ordered Mg0.25Zn0.75O (space group Cm) / GGA-PBE / cell length a: 11.97 Å / unit-cell parameter b: 3.296 Å / lattice constant c: 5.685 Å / density ρ: 4.784 g/cc / mean nearest-neighbour distance: 1.994 Å / conventional unit cell angle β: 118.3 °
Pt1 S5 Se1 Sn2 (space group P3m1), Fe_Pt, 1 of 4 replaced / rev-vdW-DF2 / cell length a: 3.660 Å / lattice constant c: 16.76 Å / average distance from the dopant site to its 6 nearest neighbors: 2.340 Å / change in average atomic volume: -1.267 %
Nb1 Ru3 Ta2 (space group P4/mmm) / GGA-PBEsol / cell length a: 3.040 Å / lattice constant c: 10.12 Å
Li3N-type trisodium nitride / GGA-PBEsol / cell length a: 4.426 Å / lattice constant c: 4.719 Å / density ρ: 1.722 g/cc / mean nearest-neighbour distance: 2.457 Å / shortest nearest-neighbor distance: 2.359 Å
ordered Ge0.25Si0.75 (space group R3) / GGA-PBEsol / cell length a: 6.704 Å / lattice constant c: 19.19 Å
C1 Ge3 Si2 (space group Cm), As_Ge (next to 1 C), 1 of 18 replaced / GGA-PBEsol / cell length a: 12.19 Å / unit-cell parameter b: 3.656 Å / lattice constant c: 5.192 Å / average nearest-neighbor distance at the doped site: 2.013 Å / change in average atomic volume: 0.239 %
zinc-blende aluminum monophosphide / GGA-PBE / cell length a: 5.505 Å [expt.: a = 5.451 Å (sphalerite, 298 K)]
Ruddlesden–Popper Sr3V2O7 (space group I4/mmm) / GGA-PBEsol / cell length a: 3.795 Å / lattice constant c: 20.19 Å [expt.: a = 3.839, c = 20.262 Å (single crystal, single-crystal diffraction)]
Ni1 Ru2 (space group P-3m1) / GGA-PBEsol / cell length a: 2.629 Å / lattice constant c: 6.299 Å
S4 Ta1 W1 (space group P-6m2), P_S (next to 3 Ta), 1 of 16 replaced / PBE+D3(BJ) / cell length a: 3.229 Å / lattice constant c: 12.01 Å / average distance from the dopant site to its 3 nearest neighbors: 2.454 Å / change in average atomic volume: -0.096 %
RuIr (space group P4/mmm) / GGA-PBEsol / cell length a: 2.680 Å / lattice constant c: 3.802 Å / density ρ: 17.83 g/cc / mean nearest-neighbour distance: 2.680 Å / shortest nearest-neighbor distance: 2.680 Å
ordered Ge0.125Si0.875 (space group P-43m), Al_Si (next to 1 Ge and 3 Si), 1 of 28 replaced / GGA-PBEsol / cell length a: 5.482 Å / average distance from the dopant site to its 4 nearest neighbors: 2.433 Å / change in average atomic volume: 0.745 %